Comparing methods with experiment: net moment

YbTaO4 (P2/c)
- calculated, r2SCAN meta-GGA: 0.167 μB/atom
- measured: 0.249 μB (saturation moment per atom, M' monoclinic, powder, isothermal magnetization up to 14 T)

B2 GdMg
- calculated, DFT (PBEsol): 3.811 μB/atom
- calculated, DFT (PBE): 3.784 μB/atom
- calculated, r2SCAN meta-GGA: 3.959 μB/atom
- measured: 2.5 μB/atom (roughly, the net moment of a canted state, at a low temperature, by magnetisation measurements)

Gd2Co7B3 (P6/mmm)
- calculated, r2SCAN meta-GGA: 0.117 μB/atom
- measured: 0.688 μB (saturation moment per atom)

cubic Laves phase HfFe2
- calculated, DFT (PBEsol): 1.018 μB/atom
- calculated, r2SCAN meta-GGA: 1.23 μB/atom
- calculated, DFT-LDA: 1.054 μB/atom
- measured: 0.973 μB (saturation moment per atom, MgCu2 type)